Zr₂CO [R3̄m]
functional: SevenNet-l3i5 (machine-learned potential)
volume: 13 Å³ per atom

WReTe₄ [P6̄m2]
functional: LDA
density of states within about 0.2 eV of the Fermi level: 0.628 states/eV per atom
spin polarisation near the Fermi level: 5.78 %
largest spin moment on one atom: 0.155 μB

VPtTe₄ [P2/m], -1% equibiaxial strain in (001)
functional: PBE+D3(BJ)
lattice constant a: 5.568 Å
lattice constant b: 3.791 Å
lattice constant c: 6.919 Å
density: 8.603 g/cm³
mean distance to the nearest neighbour: 2.687 Å
shortest distance from V to its first shell of neighbours: 2.688 Å

zinc-blende manganese mononitride [F4̄3m], +2% equibiaxial strain in (110)
functional: r2SCAN
volume: 10 Å³ per atom

ZrN [P63/mmc], +1.6% biaxial strain in the (0001) plane
functional: r2SCAN
volume: 12 Å³ per atom
measured: unstrained ZrN (Fm-3m): volume = 11.99 Å³/atom (diffraction)

GaAl₂AsSb₂ [P3m1], -1.5% equibiaxial strain in (0001)
functional: PBE
energy relative to the unstrained cell: 4.913 meV/atom
mean in-plane stress, positive in tension: -1.882 GPa

CrGeO₄ [Cmmm]
functional: PBE
density: 5.339 g/cm³
mean distance to the nearest neighbour: 1.902 Å
lattice constant a: 6.351 Å
lattice constant b: 6.359 Å
lattice constant c: 2.905 Å
mean distance from the Cr site to its 6 nearest neighbours: 1.917 Å

La₂RuInO₆ [I4/m]
functional: MACE-MPA-0 (machine-learned potential)
formation energy: -2.4 eV per atom

CdI₂ (cadmium diiodide), two-dimensional crystal, +0.75% in-plane biaxial strain
functional: WC
energy relative to the unstrained cell: 0.712 meV/atom
mean in-plane stress, positive in tension: 0.277 N/m

ZrTiCo2Sb2 [P-4m2]
functional: LDA
elastic Debye temperature: 413.0 K

Cs₄CrO₄ [C2/c]
functional: PBE+U
lattice constant a: 7.327 Å
lattice constant b: 13.29 Å
lattice constant c: 9.863 Å
β of the conventional cell: 106.0 °

AsTaO₄ [Pnna]
functional: PBE
remark: doubtful
hole mass (harmonic mean over directions): 5.919 m_e

B3NAsSb [P3m1]
functional: PET-OMat-S (machine-learned potential)
volume: 13 Å³ per atom

CsLiSO [P3m1]
functional: SevenNet-0 (machine-learned potential)
volume: 27 Å³ per atom

NbSiC₂ [P4̄m2]
functional: MACE-MPA-0 (machine-learned potential)
lowest optical phonon at the zone centre (negative if imaginary): 167.7 cm⁻¹

ZrPCl [P3m1], +1.6% (0001) biaxial strain, out-of-plane dimension fixed
functional: GLLB-SC
computed smallest direct gap: 3.251 eV